With HSE, we obtain for MgGeTeO₆ in No. 102 a calculated least direct gap of 3.10 eV and a calculated band gap with spin-orbit coupling of 3.11 eV.
Calculations on Sc₈RuSi₇O₂₈ in No. 8 with r2SCAN0 yield a density of 3.61 g/cm³ and an energy above competing phases of 51 meV/atom.
Calculations on In₂MoO₆ in No. 136 with r2SCAN+U+rVV10 yield a volume of 12.2 Å³ per atom.
Calculations on MgHgS₂ in No. 115 with r²SCAN yield a density of 4.95 g/cm³, an energy above competing phases of 37 meV/atom and a cohesive energy of 2.94 eV/atom.
Calculations on Bi₇ZrSb₂₄Se₄₈ in No. 8 with r2SCAN+rVV10 yield a density of 6.10 g/cm³, an energy above competing phases of 35 meV/atom, a cohesive energy of 3.09 eV/atom and a states at Fermi level of 0.09 per eV per atom.
Calculations on CeMoN₂ in No. 62 with r²SCAN yield a shear modulus of 129 GPa and a Young's modulus of 327 GPa.
With HSE, we obtain for CsK₂BS₃ in No. 59 a calculated band gap of 3.53 eV.
With r2SCAN+rVV10, we obtain for AlGeSe in R-3m a bulk modulus of 38 GPa.
With r²SCAN, we obtain for NbMnCo₄ in No. 216 a volume of 12.4 Å³ per atom.
With HSE, we obtain for LaYTe₃ in No. 62 (carriers: holes) a hole mass in HSE06, in the lightest direction of 0.52 mₑ, a hole mass in HSE06, in the heaviest direction of 1.07 mₑ, an assured density-of-states mass of the holes in HSE06 of 0.64 mₑ, a complexity factor of the holes in HSE06 of 1.0, an assured complexity factor of the holes in HSE06 of 1.0 and a least vertical distance from the holes' band to the next, near its edge, in HSE06 of 0.18 eV.
Calculations on Hf₁₅CuGe₁₆ in No. 8 with GGA-PBEsol yield a net magnetic moment of 0.00 μB per atom.
With r²SCAN, we obtain for a dilute Rh solute in YTa2N4 in Cmcm a heat of solution of Rh of 1.99 eV, a heat of solution of Rh at saturation of 2.20 eV and a change of volume by one atom of Rh of -0.6 Å³.
Calculations on B on Sb's site in Sr5Sb2O2 in Ima2 with r2SCAN+rVV10, against HSE06's band edges yield a defect's donor level, below the conduction-band bottom of 0.70 eV, a defect's acceptor level, above the valence-band top of 1.29 eV and a defect's deepest level, from the nearer band edge of 0.70 eV.
Calculations on Tm₂O₂Se in No. 164 with HSE (remark: 4f levels left out) yield a calculated band gap of 3.08 eV.
Calculations on the (10-12) surface of TbCuTe2 in P3m1 with HSE06, as a correction to r2SCAN+rVV10 (remark: a learned potential puts a cut that couldn't be used 0.11 J/m² lower; 4f levels left out) yield an ionisation energy by HSE06 of 4.95 eV and an electron affinity by HSE06 of 3.87 eV.
With HSE06, as a correction to r2SCAN+rVV10, we obtain for the (111) surface plane of Cs₂NaRhF₆ in No. 225 (remark: about 1.7 eV more on a face of like energy) an ionisation energy by HSE06 of 5.50 eV and an electron affinity by HSE06 of 1.07 eV.
Calculations on the (100) surface of CdSc2Se4 in Fd-3m with r²SCAN (remark: may be polar) yield a surface energy of 0.64 J/m².
Calculations on CuAu-type NiPt with r2SCAN, from the Fermi surface yield a mean plasma frequency of 7.15 eV.
With r²SCAN, we obtain for Sr₃Al₃Si₂ in No. 63 a shear modulus of 37 GPa and a Young's modulus of 88 GPa.
Calculations on the (001) surface plane of La₇YCu₁₆O₃₂ in No. 5 with r²SCAN (remark: may be polar) yield a surface energy of 1.20 J/m².
With HSE06+D3, we obtain for CuInTe2 in I-42d a calculated band gap of 1.21 eV. Experimentally, it has a band gap of 0.96 eV.
With r²SCAN, we obtain for CaPt₃Si₂ in No. 12 a bulk modulus of 142 GPa.
Calculations on V₃O₇ in No. 15 with r2SCAN+U (remark: the magnetic order is undecided) yield a largest atomic moment of 0.71 μB, a magnetisation of 0.10 T and a lead of parallel spins over the best other order of 0.0 meV per magnetic atom.
With r2SCAN+rVV10, we obtain for BaPt₄GaGe in No. 65 a net magnetic moment of 0.00 μB per atom.
Calculations on the (101) surface plane of KNaNdTaO₅ in No. 129 with r²SCAN yield a surface energy of 0.66 J/m².
Calculations on TbTaO4 in P2/c with HSE yield a volume of 12.4 Å³ per atom.
Calculations on Ni₅(SeO₃)₄Br₂ in No. 2 with r2SCAN+U yield a formation energy of -1.04 eV per atom.
With r2SCAN+rVV10, we obtain for TbAs₃Te₆ in No. 11 (remark: 4f levels left out) a calculated band gap of 0.23 eV.
Calculations on MnP-type PdGe in Pnma (compare: elements) with DFT-LDA yield a volume in LDA of 15.43 Å³ per atom and a formation energy in LDA of -0.518 eV per atom. When it is measured, the volume is 15.75 Å³/atom (diffraction).
Calculations on Rb₃W₂N₅ in No. 80 with r²SCAN yield a static permittivity that screens a point charge of 11.5.
Calculations on InIrO₄ in No. 13 with r²SCAN yield a net magnetic moment of 0.00 μB per atom.
With r²SCAN, we obtain for Sc2SnO5 in C2/c a density of 4.55 g/cm³, an energy above competing phases of 196 meV/atom and a cohesive energy of 6.11 eV/atom.